When monoclinic WS2 (tungsten disulfide) [P21/c, no. 14] (-3% uniaxial deformation along [001]) is calculated with r2SCAN, the density of states within about 0.4 eV of the Fermi energy is 0.215 states/eV per atom.

We ran r2SCAN on an atomically thin sheet of PbCl2 (lead chloride) and found that its average electron effective mass is 0.44 m_0.

We ran PBE on cubic Bi2Sn3 [Pn-3m, no. 224] (lattice fixed to that of Hg3Bi2) (remark: doubtful) and found that its density of states within about 0.2 eV of the Fermi energy is 0.321 states/eV per atom.

We ran TPSS on monoclinic PtS2SnTe2 [P2/m, no. 10] (-0.75% isotropic strain within the (001) plane) and found that its density of states within about 0.2 eV of the Fermi energy is 0.232 states/eV per atom.

When tetragonal MgO (magnesium oxide) [P42/mnm, no. 136] is calculated with BLYP, the softest optical mode frequency at q = 0 (negative if unstable) is 112.7 cm^-1.

When GaScO3 [R3] is calculated with PET-MAD-S 1.6 (machine-learned potential), the elastic constant C44 is 58.47 GPa.

When orthorhombic AlAsGaN [Pmc21, no. 26] is calculated with PET-OMat-S (machine-learned potential), the volume is 16 Å³ per atom.

We ran PBEsol on orthorhombic ordered Sc0.5Ga0.25Al0.25N [Imm2, no. 44] (+1% uniaxial deformation along [010]) (remark: doubtful) and found that its average electron effective mass is 0.27 m_0.

We ran PET-OMat-S (machine-learned potential) on orthorhombic CoNiSi2 [Pmc21, no. 26] (-2.4% isotropic strain within the (001) plane) and found that its ΔE vs. the undeformed cell is 11.83 meV/atom and its avg. in-plane stress (+ = tension) is -6.776 GPa.

When monoclinic AlGa3N6Sc2 [P2/m, no. 10] (lattice fixed to that of Sc2AlIn3N6) is calculated with HSE06 (remark: doubtful: a control may not isolate what it is meant to, or may not be quite as described), the calculated smallest direct gap is 1.675 eV.

We ran PET-OMAD-S (machine-learned potential) on rock-salt titanium nitride (+1.5% uniaxial deformation along [001]) and found that its ΔE vs. the undeformed cell is 3.407 meV/atom and its uniaxial stress (+ tensile, − compressive) is 7.593 GPa.

We ran SevenNet-0+D3(BJ) (machine-learned potential) on In4Se3S [P3m1] (-1% biaxial strain in the (0001) plane) and found that its volume is 29 Å³ per atom.

We ran RPBE on an atomically thin sheet of GaS (gallium(II) sulfide) (remark: without LO-TO splitting) and found that its highest-frequency Γ mode without LO–TO splitting is 348 cm^-1.

We ran PBE on rhombohedral MgGeN2 (magnesium germanium nitride) [R-3m, no. 166] (+0.8% uniaxial deformation along [0001]) and found that its calculated VBM–CBM gap is 2.2 eV. When MgGeN2 (Pna21) is measured, the band gap is 4.28 eV (film, optical transmittance).

We ran GFN1-xTB (tight binding) on Mo3ReS8 [Imm2] (remark: doubtful: it relaxed to a cell whose proportions differ from the given one's by over 8%) and found that its softest optical mode frequency at q = 0 (negative if unstable) is 18.37 cm^-1.

We ran PBE on monoclinic ordered Sn1.5Ge0.5SiN4 [Pm, no. 6] and found that its volume is 14 Å³ per atom.